Computed values

Crystal, Symmetry, Case, Method, Result, lab value
ordered CaTe₀.₇₅S₀.₂₅, P4/mmm, -, r2SCAN+rVV10, modulus of elasticity in shear 30 GPa; elastic modulus 73 GPa, -
AlTa3N4, Pm-3m, -, DFT (r2SCAN), spectral bandwidth of optical hyperbolicity 0.00 eV; CIELAB chroma C*ab 4; CIE 1976 lightness (L*) 97; a* (redness/greenness) -1; colour coordinate b* 4; lowest of the three principal plasma energies 8.96 eV, -
CeK₂MnO₄, P2/c, -, r2SCAN+U, V/N 15.4 A^3/atom, -
ordered MgSe₀.₅S₀.₅, P4̄m2, -, "derived from AMSET without the carriers' screening of phonons (r2SCAN's bands fitted to HSE06's, with spin-orbit coupling), and from the phonons' Boltzmann equation (r2SCAN)", "dimensionless figure of merit at 900 K, optimised over electron concentration, with the phonon thermal conductivity scaled from 300 K 0.056", -
CaMnSnO4, Pmc21, -, hybrid DFT (HSE06), ΔHf -2.16 eV/atom, -
CuIn5S8, F-43m, -, DD-RSH-CAM with spin-orbit coupling, computed band gap Eg 1.59 eV, "CuIn5S8 (alloy, Fd-3m): band gap = 1.28 eV (300 K, photoresponse edge of a surface barrier)"
Nb4GaC3, P63/mmc, (10-12) surface, DFT (r2SCAN), surface formation energy 2.41 J m-2, -
CaZnF4, I41/a, -, DFT (PBEsol), ρ_calc 3.98 g/cm³; energy above the convex hull of competing phases 10 meV per atom, -
CuHg2AlS4, I-4, "temperature: 300, mass of: Hg, mass: 65.4", "Boltzmann equation in r2SCAN, with Hg's mass set to 65.4", "Tr(κph)/3 at T = 300 K from the phonon Boltzmann equation at the r2SCAN level, with one atomic species assigned a different mass 1.64 W m⁻¹ K⁻¹; maximum directional κL at 300 K from the r2SCAN phonon Boltzmann transport equation with one element's mass modified 1.74 W m⁻¹ K⁻¹; lowest directional κL at 300 K (r2SCAN, phonon BTE, mass of one element altered) 1.59 W m⁻¹ K⁻¹; κ_lat anisotropy ratio (max/min) at 300 K from the r2SCAN phonon BTE with mass substitution on a single element 1.09; isotopically pure average lattice thermal conductivity at 300 K (r2SCAN, BTE, one element's mass changed) 1.64 W m⁻¹ K⁻¹; mean relative phonon linewidth at 300 K (BTE, r2SCAN, one element's mass changed) 5.17 %", -
LiV4O10, P1, -, r2SCAN+U, ΔHf -2.33 eV/atom, -
MgCu2-type BaPt₂, -, -, "the Boltzmann equation for a metal (on r2SCAN's electron-phonon coupling, with PBEsol's spin-orbit correction)", "r2SCAN electron mean free path at 300 K, including any spin-orbit correction 8.4 nm; resistivity due to phonon scattering at 300 K, calculated with the r2SCAN functional and any correction for spin-orbit interaction 32.73 μΩ cm; electrical resistivity of a square nanowire 8 nm wide at 300 K (r2SCAN, with any SOC correction) 66.4 μΩ cm; r2SCAN Drude scattering time τ of electrons at 300 K, including any SOC correction 14.8 fs; ratio of worst-direction to best-direction resistivity in r2SCAN, after any SOC correction 1.00; electrical resistivity due to phonon scattering at 300 K in the direction of highest conductivity (r²SCAN plus any spin-orbit coupling correction) 32.73 μΩ cm", -
Sc3MgIr2, P4/mmm, -, "the Boltzmann equation for a metal (r2SCAN, scaled by Ziman's formula, with PBEsol's spin-orbit correction)", "phonon-limited resistivity at 77 K from the Ziman formula (r2SCAN, including any spin-orbit correction) 2.67 μΩ cm", -
BiCu₃S₄, Pmn2₁, -, DFT (r2SCAN), magnetic moment per atom 0.00 μB per atom, -
HgOZr₃, Pm3̄m, (221) facet, r2SCAN+rVV10, WF 3.67 eV, -
HfN₄Ti₄, I4/m, -, "r2SCAN, with independent particles", thin-film extinction coefficient (k) at λ = 365 nm 2.02; optical constant n of the film at a wavelength of 365 nm 1.49, -
Ag4TeSe5, P1, -, DFT (r2SCAN), ρ_calc 6.18 g/cm³; E_coh 2.67 eV/atom, -
In₃Se₄, Fd3̄m, -, r2SCAN+rVV10, modulus of elasticity in shear 9 GPa; elastic modulus 25 GPa, -
Al₃CaMg, I4̄m2, -, "r2SCAN, from the Fermi surface", directionally averaged Drude plasma energy 4.38 eV, -
CdAl4O7, C2/c, -, DFT (r2SCAN), "lattice contribution to the thermal conductivity along a at 300 K (Boltzmann transport, r2SCAN functional) 7.60 W m⁻¹ K⁻¹; κL along b at 300 K (r2SCAN, phonon BTE) 7.43 W m⁻¹ K⁻¹; lattice thermal conductivity along [001] at 300 K obtained by solving the BTE with r2SCAN force constants 9.77 W m⁻¹ K⁻¹; Λ at κ_cum/κL = 0.5 (r2SCAN phonon BTE, 300 K) 51.7 nm; κL (avg., isotopically pure, 300 K, r2SCAN-BTE) 8.49 W m⁻¹ K⁻¹; four-phonon scattering fraction for heat-carrying modes at 300 K from the Boltzmann transport equation with r2SCAN 4.7 %", -
CdKScTe₃, Cmcm, -, r2SCAN+rVV10, ρ_calc 5.03 g/cm³; energy above the convex hull of competing phases 39 meV per atom; E_coh 3.45 eV/atom, -
roterbärite (BiCuPdSe₃), -, -, DFT (r2SCAN), "average sound velocity vm 1.73 km/s; maximum sound velocity over all directions 3.40 km/s; speed of the slowest acoustic mode in its slowest direction 1.15 km/s; acoustic impedance Z (polycrystal) 22.9 MRayl; κ_min (Cahill, 300 K) 0.41 W m⁻¹ K⁻¹", -
AgInMgTe₃, Cm, -, r2SCAN+rVV10, magnetic moment per atom 0.00 μB per atom, -
La₃O₁₂Sc₄Y, Pm, -, hybrid DFT (HSE06), computed band gap Eg 5.92 eV, -
SbSc₅Te₅, Cm, spin-orbit: if heavy, "Eliashberg theory (on r2SCAN's linear response, with PBEsol's spin-orbit correction)", "superconducting critical temperature Tc from the isotropic Eliashberg equations 0.0 K; r2SCAN superconducting critical temperature from the anisotropic Eliashberg equations with any spin–orbit coupling (SOC) correction applied 0.0 K; electron-phonon interaction constant λ 0.27; logarithmic average phonon frequency ω_log in r2SCAN, including any spin-orbit correction 15.4 meV; Sommerfeld constant from r2SCAN with any spin-orbit coupling correction included 15.74 mJ/(mol K²); electron–phonon coupling constant times mean square phonon energy (r2SCAN, including any spin–orbit correction) 91 meV²", -
N₂OSi₂, Cmc2₁, -, hybrid DFT (HSE06), computed band gap Eg 6.68 eV, -
Ga2AlN3, Imm2, -, r2SCANh, computed band gap Eg 3.74 eV, "Ga2AlN3 (alloy, P63mc): band gap = 4.09 eV (film, photoluminescence peak)"
As₂NiO₄, P4₂/mbc, -, r2SCAN+U, highest magnetic moment on any atom 1.70 μ_B; magnetization 0.00 T; energy advantage of parallel spin alignment over the best alternative arrangement -7 meV per magnetic atom, -
Se₄Zr₅, I4/m, -, DFT (r2SCAN), "spin polarization of the current (negative for minority spin) 0.00 %; lowest plasma frequency ωp along any direction 2.43 eV; largest principal plasma frequency 2.43 eV; bulk resistivity times mean free path, ρ0λ 24.6 10⁻¹⁶ Ω m²; resistivity times electron mean free path along the axis where the product is smallest 22.7 10⁻¹⁶ Ω m²; worst-axis ρλ product 25.7 10⁻¹⁶ Ω m²", -
SiTe₄Zn₂, I4̄2m, -, r2SCAN+rVV10, "lattice contribution to the thermal conductivity along a at 300 K (Boltzmann transport, r2SCAN functional) 4.73 W m⁻¹ K⁻¹; κL along b at 300 K (r2SCAN, phonon BTE) 4.73 W m⁻¹ K⁻¹; lattice thermal conductivity along [001] at 300 K obtained by solving the BTE with r2SCAN force constants 6.83 W m⁻¹ K⁻¹; Λ at κ_cum/κL = 0.5 (r2SCAN phonon BTE, 300 K) 104.8 nm; κL (avg., isotopically pure, 300 K, r2SCAN-BTE) 5.55 W m⁻¹ K⁻¹; four-phonon scattering fraction for heat-carrying modes at 300 K from the Boltzmann transport equation with r2SCAN 9.1 %", -
rhombohedral O₃V₂, -, -, harmonic phonons in HSE06 (with PBEsol+U's Born charges), mean phonon wavenumber at the HSE06 level 391 cm⁻¹; ZPE (HSE06) 72.8 meV per atom; HSE06-calculated lowest vibrational frequency among modes that double the unit cell (negative for an unstable mode) 134 cm⁻¹; upper limit of the phonon spectrum calculated with HSE06 722 cm⁻¹; one-dimensional root-mean-square displacement of vanadium at 0 K (HSE06) 0.0369 Å; HSE06 mean force constant of V 296 N/m, -
Zn3BeSe4, I-42m, pair: Be Zn, "PET-MAD, in a cluster expansion on structures that the potential relaxed and DFT didn't", anti-site defect concentration at T = 1000 K (MLIP-trained CE) 75 %; energy of ordering from the cluster expansion of a machine-learned force field 8 meV per atom, -
Na2Zn11Mo12O48, P1, -, AMSET (on r2SCAN's bands), μe in the photodiode 0.8 cm² V⁻¹ s⁻¹; μh (photodiode) 0.2 cm² V⁻¹ s⁻¹, -